First-principles data

| Compound | Space group | Case | Functional | Result | experimental value |
|---|---|---|---|---|---|
| KNa2VO4 | I-42m | - | HSE06 | lattice parameter a 5.718 Å; c 7.458 Å; calculated density 2.724 g/cm³; nearest-neighbor distance averaged over all atoms 1.991 Å; shortest nearest-neighbor distance 1.705 Å | - |
| cubic K3Bi | - | Sb_Bi defect, 1 of 8 replaced | r2SCAN | lattice parameter a 8.585 Å; mean distance between the dopant and its 8 nearest neighbours 3.687 Å; ΔV_atom/V_atom -0.660 % | - |
| ZrFeCo4 | F-43m, cubic | - | r2SCAN | lattice parameter a 6.737 Å | - |
| NbRh3 | Pm-3m, cubic | Ta_Rh defect, 16.7% Ta doping | PBEsol | lattice parameter a 3.896 Å; mean distance between the dopant and its 12 nearest neighbours 2.755 Å; ΔV_atom/V_atom 3.969 % | - |
| MgIrGe | P4/nmm, tetragonal | - | r2SCAN | lattice parameter a 4.102 Å; c 6.112 Å; calculated density 9.338 g/cm³; nearest-neighbor distance averaged over all atoms 2.598 Å; shortest nearest-neighbor distance 2.530 Å | - |
| Cu2ZnSnS4 | I-4, tetragonal | Pd_Zn defect, 1 of 4 replaced | r2SCAN | lattice parameter a 5.410 Å; c 10.86 Å; mean distance between the dopant and its 4 nearest neighbours 2.379 Å; ΔV_atom/V_atom 0.145 % | - |
| Fe2RhAu | - | (100)-oriented slab, thickness ≈ 8 Å, indexed as {110} in the underlying tetragonal cell | PBEsol | lattice parameter a 3.816 Å; unit cell dimension b 7.404 Å; nearest-neighbor distance averaged over all atoms 2.577 Å; geometric thickness (center to center of the outermost atoms) 5.932 Å | - |
| W8Cr | I4/mmm, tetragonal | - | r2SCAN | lattice parameter a 9.409 Å; c 3.145 Å | - |
| CaPd2NiGa4 | R-3m, rhombohedral | Pt_Pd defect, 1 of 8 replaced | r2SCAN | lattice parameter a 4.193 Å; c 26.82 Å; mean distance between the dopant and its 7 nearest neighbours 2.584 Å; ΔV_atom/V_atom 0.000 % | - |
| β-WB | - | P_B defect, 25% P doping | r2SCAN | lattice parameter a 3.243 Å; unit cell dimension b 8.338 Å; c 3.339 Å; mean distance between the dopant and its 2 nearest neighbours 2.268 Å; ΔV_atom/V_atom 9.076 % | - |
| Heusler TiPd2Sn | - | - | r2SCAN | lattice parameter a 6.418 Å | a = 6.335 Å (cubic MnCu2Al-type full Heusler, 300 K, powder XRD) |
| TlSnCl3 | R3c, rhombohedral | In_Sn defect, 1 of 6 replaced | PBEsol | lattice parameter a 7.626 Å; c 18.69 Å; mean distance between the dopant and its 3 nearest neighbours 2.702 Å; ΔV_atom/V_atom 0.019 % | - |